Simulation summary

Y2Os (I4/mcm) by r²SCAN → magnetic moment 0.0 μB per atom
Pd4Cu3Sb (P4/mmm), (312) surface by r²SCAN+rVV10 → γ_surf 1.7 J/m^2
CaMg24Zn7Te32 (P-43m, no. 215) by HSEsol → theoretical E_g (with SOC) 2.42 eV, ρ_calc 4.15 g/cm3, decomposition energy ΔE_d (compound minus competing phases) 25 meV per atom
Nb3In (Pm-3n, no. 223), (110) surface by r²SCAN → γ_surf 2.1 J/m^2
ZrAl2Ge (I4/mmm, no. 139) by PBEsol → E_f -0.5 eV/atom
CuGeAsS (Pmn21, no. 31) by a search for surface states (r²SCAN) → theoretical energy range of the band gap covered by surface states 0.00 eV, theoretical in-gap extent of occupied surface states above the bulk VBM 0.00 eV, theoretical energy depth to which empty surface states extend into the bandgap 0.00 eV
Sr2Ag2Al (Fdd2, no. 43) by PBEsol → magnetic moment 0.0 μB per atom
La3Pt8Ga3 (Immm, no. 71), (110) surface by r²SCAN+rVV10 (remark: perhaps lowered by a distortion) → γ_surf 1.4 J/m^2
ScIn3Te6 (R3, no. 146) by r²SCAN+rVV10 → shear elastic modulus 14 GPa, Young's modulus 39 GPa
CaAg (Cmcm, no. 63) by r²SCAN → E_f -0.3 eV/atom [experiment: formation enthalpy = -56 kJ/mol, or -0.29 eV per atom (by solution calorimetry)]
Na4WO5 (P-1), (1-11) surface by band alignment in G0W0 (on r²SCAN's bands) (remark: about 1.0 eV less on a face of like energy) → ionization energy (G0W0) 6.36 eV, one-shot GW electron affinity at the most stable facet 0.38 eV
V12O29 (C2/m) by r²SCAN → atomic volume 12 A^3/atom
wolframite indium tantalate by G0W0 with spin-orbit coupling → theoretical energy gap 5.7 eV
Zr2Se3S3 (Pm), pair: S Se by a learned potential → minimum ΔE_swap for one atom pair (MLIP energies and geometries, no DFT relaxation) -0.15 eV, energy above the parent crystal of the most favorable other chemical ordering, from a machine-learning interatomic potential in cells optimized by it and not by DFT (smallest cells, or any if clearly below the parent) -45 meV per atom
In15GaSb16 (Cm, no. 8) by r²SCAN+rVV10 → E_f -0.2 eV/atom
Ca4ZnIn3 (P4/mmm, no. 123), (110) surface by RPBE → H adsorption energy (RPBE) -0.32 eV
lead zirconate (I4/m, no. 87) by HSE06 → magnetic moment 0.0 μB per atom
ZrPd2Zn (Pmmn, no. 59) by r²SCAN → bulk modulus K 158 GPa
HfTi3N4 (Pm-3m, no. 221), neutral N-site vacancy by r²SCAN → ΔM_tot per vacancy 0.00 μB
CaLa2Bi2 (P4/mbm, no. 127) by r²SCAN → atomic volume 34 A^3/atom
Pt6ZnSb (Fm-3m) by r²SCAN → shear elastic modulus 60 GPa, Young's modulus 165 GPa
Sr3Sn2O7 (Cmcm) by HSE06 with spin-orbit coupling where it matters, at 300 K → n-type DOS effective mass m_d* at the HSE06 level 0.41 m0
SrRu (Pm-3m, no. 221), spin-paired calculation by r²SCAN → E_f 0.9 eV/atom
Y3AlN (Pm-3m, no. 221) by r²SCAN → ρ_calc 4.71 g/cm3, decomposition energy ΔE_d (compound minus competing phases) -74 meV per atom, cohesive energy (E_coh) 5.21 eV/atom, electronic DOS g(E_F) 0.40 per eV per atom
Cu2In2SeS3 (C2) by DD-r²SCANH with spin-orbit coupling → excess of the smallest direct bandgap over the fundamental bandgap at the DD-r2SCANH level 0.00 eV
Ta2V2C3 (C2/m, no. 12) by r²SCAN → shear elastic modulus 144 GPa, Young's modulus 361 GPa
distrontium cerate (Pbam, no. 55) by HSE06 → theoretical smallest valence-to-conduction band separation at the same k-point 4.27 eV
LaSc2Si4 (Immm, no. 71), (110) surface by r²SCAN → γ_surf 1.1 J/m^2
PrAg8Al4 (I4/mmm), (310) surface by r²SCAN → work function Φ 4.2 eV
La4Au (C2/m, no. 12) by PBEsol → atomic volume 31 A^3/atom
PtCuZn2 (Pmmn, no. 59), (100) surface by the study of adsorption in HSE06 (starting from r²SCAN's structures) → HSE06 adsorption energy of CO -1.09 eV
MgBe15Sn16P32 (P-4, no. 81), (121) surface by r²SCAN (remark: may be polar) → γ_surf 1.1 J/m^2